{"compound": "In4Rb", "space_group": "I4/mmm, tetragonal", "system": "neutral In vacancy (VIn) (4-fold site), 25-atom simulation cell", "method": "DFT-HSE06", "average DOS within approximately ±0.4 eV of the Fermi level [states/eV per atom]": 0.333}
{"compound": "Ag3AsO4", "space_group": "P-1", "system": "S substituting for O (2-fold site), 1 in 16", "method": "SCAN+rVV10", "calculated maximum bandgap in the neighbourhood of the Fermi energy [eV]": 0.295, "calculated energy gap between occupied and unoccupied states [eV]": 0.295, "observed": "undoped Ag3AsO4 (P-43n): band gap 1.55 eV (powder, diffuse reflectance)"}
{"compound": "(11-20) BrCuO2 surface", "space_group": "R-3m, rhombohedral", "system": "9.4 Å thick", "method": "DFT-PBEsol", "magnetic moment [μB per atom]": 0.03}
{"compound": "As4Sc5Se", "space_group": "Immm, orthorhombic", "method": "DFT-PBEsol", "remark": "without LO-TO splitting", "highest-frequency Γ mode without LO–TO splitting [cm-1]": 262}
{"compound": "FeNi2O4", "space_group": "Fd-3m, cubic", "method": "MS2", "magnetic moment [μB per atom]": 0.57}
{"compound": "(10-11) NiPt2Si4 surface", "space_group": "R-3m, rhombohedral", "system": "9.7 Å thick", "method": "DFT-HSE06", "calculated band gap E_g [eV]": 0.00}
{"compound": "(110) IrSr2 surface", "space_group": "Fm-3m, cubic", "system": "10.1 Å thick", "method": "DFT-r2SCAN", "average DOS within approximately ±0.2 eV of the Fermi level [states/eV per atom]": 0.953}
{"compound": "MoNbS6V", "space_group": "Cm, monoclinic", "method": "HSE06+D3(BJ)", "remark": "doubtful: it includes the strain energy of another functional's geometry", "heat of formation [eV atom⁻¹]": -1.13}
{"compound": "BaGa4Pd2Pt", "space_group": "R-3m, rhombohedral", "system": "neutral antisite Pd on the Ga sublattice (PdGa) (4-fold site), 32-atom simulation cell", "method": "r2SCAN+SOC", "average DOS within approximately ±0.4 eV of the Fermi level [states/eV per atom]": 0.355}
{"compound": "In3Pd2Sc3", "space_group": "P-62m, hexagonal", "method": "DFT-r2SCAN", "average DOS within approximately ±0.4 eV of the Fermi level [states/eV per atom]": 0.546}
{"compound": "AlAu6Pd2", "space_group": "C2/m, monoclinic", "method": "DFT-HSE06", "average DOS within approximately ±0.2 eV of the Fermi level [states/eV per atom]": 0.249}
{"compound": "Al3Zn", "space_group": "P4/mmm, tetragonal", "method": "DFT-r2SCAN", "calculated band gap E_g [eV]": 0.00}
{"compound": "Li4O6TiZr", "space_group": "C2, monoclinic", "method": "vdW-DF-cx", "average volume per atom [Å³ per atom]": 9.4}
{"compound": "Au2InZn2", "space_group": "P4/mbm, tetragonal", "method": "DFT-r2SCAN", "heat of formation [eV atom⁻¹]": -0.16}
{"compound": "(110) AgCuW surface", "space_group": "I4mm, tetragonal", "system": "13.5 Å thick", "method": "DFT-PBEsol", "specific surface energy [J m-2]": 2.11}
{"compound": "Hf6Se5Te7", "space_group": "Pm, monoclinic", "method": "MACE-MPA-0 (machine-learned potential)", "remark": "doubtful: it includes the strain energy of another functional's geometry", "heat of formation [eV atom⁻¹]": -1.05}
{"compound": "Fe2O3", "space_group": "R-3c, rhombohedral", "system": "Al-for-Fe substitution (AlFe), substituted fraction x = 1/16", "method": "HISS", "net spin magnetization integrated over the cell [μB]": 43, "largest atomic spin magnetic moment [μB]": 4.209}
{"compound": "CsCuS3U", "space_group": "Cmcm, orthorhombic", "system": "N-for-S substitution (NS) (6-fold site), substituted fraction x = 1/18", "method": "optB88-vdW", "average DOS within approximately ±0.4 eV of the Fermi level [states/eV per atom]": 0.757, "spin polarisation of the electronic states near the Fermi level [%]": 95.01, "net spin magnetization integrated over the cell [μB]": 11, "largest atomic spin magnetic moment [μB]": 2.003}
{"compound": "As5Ga6P", "space_group": "Cm, monoclinic", "method": "DFT-PBEsol", "average volume per atom [Å³ per atom]": 22.2}
{"compound": "Al6Pd5", "space_group": "C2/m, monoclinic", "method": "vdW-DF3-opt1", "remark": "doubtful: it includes the strain energy of another functional's geometry", "heat of formation [eV atom⁻¹]": -0.81}
{"compound": "CGe", "space_group": "P4_2/mnm, tetragonal", "method": "DFT-PBEsol", "average volume per atom [Å³ per atom]": 12.5}
{"compound": "NbSc2Si2", "space_group": "P4/mbm, tetragonal", "method": "SevenNet-l3i5 (machine-learned potential)", "heat of formation [eV atom⁻¹]": -0.73}
{"compound": "Co2Cu4Ni5", "space_group": "Cm, monoclinic", "method": "DFT-HSE06", "magnetic moment [μB per atom]": 0.71}
{"compound": "Sc3RuRh2Ga3", "space_group": "P-62m", "system": "(10-10) surface, 6.3 Å film", "method": "DFT-HSE06", "work function [eV]": 3.73}